HSE gives the (010) surface of Ge2BiSbTe5 in Cm (12.3 Å film) (remark: doubtful: the k-mesh, or the interpolation on it, may be too coarse) a calculated band gap Eg of 1.20 eV. optB86b-vdW gives the (001) surface of Sr2CuO3 in Immm (12.5 Å film) a work function Φ of 2.41 eV. GGA-PBEsol predicts that a neutral Ga vacancy in Ga2Al2SbPAs2 in Fmm2 (32-atom cell, from the pure elements) has a formation energy E_f of 3.12 eV. GGA-PBE gives the (110) surface of Ba2ZnMoO6 in Fm-3m (11.6 Å film) a surface energy σ of 0.69 J/m². GGA-PBEsol predicts that Nb2N3 in P-3m1 has a volume of 10.3 Å³ per atom. PET-MAD-S 1.6+D3(BJ) (machine-learned potential) gives Ag4Mg2Ge2Te7S in P1 a shear modulus (VRH average) of 12.36 GPa, an isotropic Young's modulus in the Voigt–Reuss–Hill (VRH) scheme of 33.71 GPa, a maximum zone-centre vibrational frequency of the computational cell of 334.1 cm⁻¹ and a mixing energy relative to Ag₂MgGeS₄ and Ag₂MgGeTe₄ in the Ama2 structure of 11.44 meV/atom. r²SCAN gives the (10-10) surface plane of rhombohedral PtAu in R-3m (5.7 Å thick) (remark: doubtful: it includes the strain energy of another functional's geometry) a surface energy σ of 1.44 J/m². GGA-PBEsol predicts that the (001) surface plane of β-TaNO (7.7 Å thick) (remark: doubtful: it includes the strain energy of another functional's geometry) has a surface energy σ of 1.89 J/m². optB88-vdW gives the point defect Vac_H× in tetragonal LuH₂ in I4/mmm (biaxial ε∥ = -2% on (001), 24 atoms/cell) a density of states N(E) averaged over approximately EF ± 0.4 eV of 0.236 states/eV per atom. r²SCAN gives the (100) surface of Pb2SSe in P4/nmm (8.6 Å film) an electron affinity of 3.27 eV. r²SCAN predicts that Zr4TiN5 in R-3m has a density of states N(E) averaged over approximately EF ± 0.4 eV of 0.345 states/eV per atom. GGA-PBEsol predicts that Al substituting for Zn (next to 2 S and 2 Se) in Zn3S2Se in Imm2 (1 in 15) has an energy of substitution of 1.12 eV. GGA-PBEsol gives the (110) surface plane of zinc-blende TlBi (14.5 Å thick) (remark: doubtful: the cells may differ in a second way, such as a distortion that only some of them made, so their differences needn't come from the stated change) a density of states N(E) averaged over approximately EF ± 0.2 eV of 0.187 states/eV per atom. MEAM (force field) predicts that FeCo2Ni2 in I4/mmm has a B0 of 219 GPa. SCAN predicts that the point defect Ti_Zr in cubic Laves phase ZrMo₂ (1 in every 8 substituted) (remark: doubtful: it includes the strain energy of another functional's geometry) has an energy of substitution of 0.46 eV. PET-MAD-S 1.6 (machine-learned potential) gives the point defect C_N× in rhombohedral Hf₂Zr₂C₃N in R3m (32-atom supercell, referenced to the pure elements) a formation energy E_f of 1.98 eV. WC gives the (001) surface plane of rock-salt CsCl (13.8 Å thick) (remark: doubtful: it includes the strain energy of another functional's geometry) a surface energy σ of 0.09 J/m². LDA gives MgI2O6 in P3 a calculated minimum vertical band gap of 3.031 eV. LDA predicts that the (001) surface plane of rock-salt EuO (5.1 Å thick) has a work function Φ of 1.78 eV. Experimentally, EuO (Fm-3m) has a work function of 1.8 eV. Stillinger-Weber (force field) predicts that trigonal Cd₂STe in P3m1 has a shear modulus (VRH average) of 26.17 GPa, an isotropic Young's modulus in the Voigt–Reuss–Hill (VRH) scheme of 66.60 GPa, a C11 of 81.09 GPa, a C12 of 31.33 GPa, a C13 of 29.95 GPa and a C33 of 94.60 GPa. GGA-PBE gives the (100) surface plane of tetragonal InGaAl₂N₄ in I-4 (6.9 Å thick) a surface energy σ of 2.45 J/m². LDA predicts that the (10-10) surface plane of hexagonal AuS in P6₃mc (6.6 Å thick) (remark: doubtful: it includes the strain energy of another functional's geometry) has a surface energy σ of 0.37 J/m². MACE-MPA-0 (machine-learned potential) gives orthorhombic W₃Mo₂Si₁₀ in Fmmm a B0 of 283 GPa. GGA-PBEsol predicts that cuprite (Cu₂O) has a volume of 12.5 Å³ per atom. As measured, it has a volume of 12.97 Å³/atom (diffraction).